Formula, Symmetry, System, Theory, Remark, Result, experiment
LaY5As6, C2/m, -, DFT-HSE06, -, calculated band gap 0.00 eV, -
cubic NaBaHgSb, F-43m, "neutral V_Hg, 32-atom supercell, referenced to the pure elements", MACE-MPA-0+D3(BJ) (machine-learned potential), -, defect formation energy 0.52 eV, -
monoclinic GeSeTe, C2/m, "free-standing 2D crystal, 1L nanosheet", HSE06+D3(BJ), doubtful, work function 4.77 eV, -
Pb2Hf5ZrO14, Pm, -, r2SCAN50, -, calculated band gap 6.99 eV, -
orthorhombic HfTiSi4 (110), F222, 8.4 Å thick film, DFT-PBEsol, -, work function 4.17 eV, -
chalcopyrite AgGaS2, -, "Nb_Ag, substituted fraction x = 1/8", r2SCAN+rVV10, doubtful: it includes the strain energy of another functional's geometry, substitution energy 2.15 eV, -
monoclinic MgHg2STe2, Cm, "Cl_Te (next to 3 Hg and 1 Mg), substituted fraction x = 1/12", DFT (LDA), doubtful: it includes the strain energy of another functional's geometry, substitution energy -0.46 eV, -
trigonal Mg3Pd4Al2, P-3m1, -, HSE03, -, calculated band gap 0.00 eV, -
gittinsite (CaZrSi2O7), -, -, MACE-MPA-0 (machine-learned potential), -, bulk modulus 130 GPa, -
Cd2Zn4STe2Se3, Cm, -, DFT-HSE06, -, density 5.310 g/cm³; mean distance to the nearest neighbour 2.498 Å; lattice constant a 21.85 Å; lattice constant b 4.212 Å; lattice constant c 7.283 Å; β of the conventional cell 109.4 °, -
TiNbWAl, P4mm, "(110) surface, 9.2 Å film", PBEsol+DMFT, -, largest lasting moment of a d shell in the paramagnet 0.155 μB; largest instantaneous moment of a d shell 1.771 μB; mass enhancement of the quasiparticles 1.097, -
rhombohedral ZrSe2, R-3m, "free-standing 2D crystal, number of layers: 4", TASK, -, calculated smallest direct gap 1.840 eV, bulk ZrSe2 (P-3m1): smallest direct gap = 1.61 eV
orthorhombic In3NP2, Cmc21, -, HISS, -, calculated smallest direct gap 0.468 eV, -
tetragonal Ru5Co4Ni, P4/m, -, MACE-MPA-0 (machine-learned potential), -, shear modulus (Hill average) 140.5 GPa; Young's modulus (Hill average) 357.6 GPa; elastic constant C11 425.8 GPa; elastic constant C12 167.5 GPa; elastic constant C13 195.9 GPa; elastic constant C33 388.1 GPa, -
orthorhombic BaPb4TeS4, Imm2, -, DFT-HSE06, -, density 6.901 g/cm³; mean distance to the nearest neighbour 3.001 Å; lattice constant a 4.342 Å; lattice constant b 6.202 Å; lattice constant c 21.83 Å; mean distance from Te to its 6 nearest neighbours 3.176 Å, -
Pd4Ag3Ga, I4/mmm, "(100) surface, 10.4 Å film", DFT-r2SCAN, -, density of states within about 0.2 eV of the Fermi level 0.250 states/eV per atom, -
Ti2MoGe2Si4, -, "thin (001)-oriented layer, film thickness ~13 Å, plane indexed on the ordered lattice, Sn replacing the outermost Si atoms", DFT-HSE06, -, density of states within about 0.2 eV of the Fermi level 0.233 states/eV per atom; spin polarisation near the Fermi level -2.24 %; largest spin moment on one atom 1.109 μB, -
tetragonal Na2HgSnSe4 (100), I-4, 10.1 Å thick film, DFT-r2SCAN, -, electron affinity 3.58 eV, -
triclinic In2GaAl3As6, P1, "Si_Al (site 2 of 3), substituted fraction x = 1/12", DFT-HSE06, doubtful: it includes the strain energy of another functional's geometry, substitution energy 2.33 eV, -
orthorhombic LaPtSi2, Cmcm, -, DFT-PBEsol, -, density of states within about 0.4 eV of the Fermi level 0.364 states/eV per atom; shear modulus (Hill average) 63.69 GPa; Young's modulus (Hill average) 163.9 GPa; Poisson's ratio (Hill average) 0.286; longitudinal speed of sound in a polycrystal 5.024 km/s; transverse speed of sound in a polycrystal 2.748 km/s, -
tetragonal Sc4ZrRh5 (110), P4/mmm, 9.0 Å thick film, HSE03, doubtful: it includes the strain energy of another functional's geometry, surface energy 1.68 J/m2, -
rhombohedral La2FeSnO6, R-3, "neutral V_Sn, periodic cell with 40 atoms", DFT-PBEsol, "not the ground state; doubtful: the moment doesn't fit the electron count, so bands are partly filled on this k-mesh", calculated gap between filled and empty levels 0.000 eV, -
Rb2RhCo2S4, Fmmm, "Pd substituting for Co, 1 in 8", r2SCAN+rVV10, -, net spin moment of the cell 11 μB; largest spin moment on one atom 1.222 μB, -
NbIr, P4/mmm, "Sb substituting for Nb, 1 in 16", DFT-HSE06, -, substitution energy 0.64 eV, -
CuGaBr4, I-4, "neutral Br vacancy, 30-atom cell", DFT-r2SCAN, -, net spin moment of the cell 1 μB; largest spin moment on one atom 0.273 μB, -
H4CoO2Br2, C2/m, "neutral H vacancy, 27-atom cell, from the pure elements", DFT-r2SCAN, doubtful: it includes the strain energy of another functional's geometry, defect formation energy 2.00 eV, -
orthorhombic VAlF5 (001), Immm, 11.3 Å thick film, HSEsol, -, ionization energy 7.22 eV, -
monoclinic Ba2SiSeS4, Cm, -, DFT-r2SCAN, -, energy of mixing from Ba2SiSe5 and Ba2SiS5 in the Cm structure 3.271 meV/atom, -
HfTaS2Se2, -, "Ti substituting for Hf in a sheet, 1 in 6", r2SCAN+rVV10, doubtful, work function 5.06 eV, -
Zr3Zn3N, Fd-3m, "Si substituting for Zn (12-fold site), 1 in 12", r2SCAN+D3(BJ)-ATM, -, substitution energy -0.53 eV, -
trigonal MgScCu2Ga2 (11-20), P-3m1, 4.2 Å thick film, DFT-r2SCAN, -, work function 4.27 eV, -
BaZn3Ga, I4mm, -, r2SCAN+D3(BJ)-ATM+SOC, -, volume 21.5 Å³/atom, -